DFT results

[HSEsol] monoclinic ordered W₀.₅Mo₀.₅Se₀.₂₅S₁.₇₅ (space group #8): calculated bandgap = 1.3 eV
[HSE03] hexagonal Mo₂K₃O₇Cl (space group #194): calculated bandgap = 4.4 eV
[r2SCAN meta-GGA] monoclinic PdPt₂IrSi₄ (space group #6), under biaxial strain of +2% in the (001) plane, other dimensions fixed: calculated bandgap = 0.0 eV
[DFT (PBE)] rhombohedral SnLi₈O₆ (space group #148): calculated bandgap = 3.8 eV
[DFT (PBEsol)] hexagonal FeNbB (space group #189): cell volume per atom = 11 Å³/atom; vs experiment: volume 11.22 Å³/atom (diffraction)
[DFT (PBE)] B11 CuTi, under uniaxial strain of +0.8% in the [100] direction: unit-cell parameter c = 5.907 Å, ρ_calc = 6.374 g/cm3, average distance from each atom to its closest neighbor = 2.611 Å, shortest Ti–neighbor distance in the first coordination shell = 2.647 Å, d_max from Ti to its first coordination shell = 3.152 Å, mean strain normal to the load axis = -0.285 %; vs experiment: unstrained CuTi (B11, P4/nmm): a = 3.12, c = 5.92 Å; unstrained CuTi (amorphous): density 6.25 g/cm³
[DFT (PBEsol)] Cs2Ge2Br3I3 (space group Cm): cell volume per atom = 37 Å³/atom
[vdW-DF-cx] CdSnSe₂, 2D form (remark: doubtful): conduction band minimum below the vacuum level = 4.1 eV
[DFT-LDA] tetragonal TiSnPbSrO₆ (space group #82), +0.75% (100) biaxial strain: unit-cell parameter c = 8.031 Å, ρ_calc = 7.507 g/cm3, average distance from each atom to its closest neighbor = 2.080 Å, shortest O–neighbor distance in the first coordination shell = 1.941 Å, d_max from O to its first coordination shell = 2.056 Å, strain perpendicular to the (100) plane = -0.636 %
[PBE0@PBE] trigonal ordered Mg₀.₅Zn₀.₅O (space group #156): calculated direct gap Eg,dir = 4.206 eV; vs experiment: Mg0.5Zn0.5O (alloy, P63mc): band gap 4.5 eV (film)
[DFT (PBE)] hexagonal PbSnTa₂S₄ (space group #187) (remark: doubtful): density of states N(E) averaged over approximately EF ± 0.4 eV = 0.315 states/eV per atom
[rigid-ion Morse (force field)] tetragonal Zn₂SiO₄ (space group #122), under biaxial strain of +1.5% in the (001) plane, other dimensions fixed: E_strain = 4.358 meV/atom, average of the two in-plane principal stresses (tension taken as positive) = 3.998 GPa
[DFT (PBE)] SnSeTe, 2D form (remark: doubtful): work function φ = 5.2 eV
[rev-vdW-DF2] rhombohedral MnPSe₃ (space group #148), at 8 GPa: cell volume per atom = 19 Å³/atom
[DFT (PBEsol)] orthorhombic InAs (space group #63): formation enthalpy = -0.1 eV atom⁻¹; vs experiment: InAs (F-43m): formation enthalpy -58.6 kJ/mol (298 K)
[GFN1-xTB (tight binding)] monoclinic ordered W₀.₅Mo₀.₅SSe (space group #6), under biaxial strain of -4.5% in the (001) plane, other dimensions fixed: hole effective mass (harmonic mean over directions) = 0.919 m₀, E_strain = 49.26 meV/atom, average of the two in-plane principal stresses (tension taken as positive) = -10.84 GPa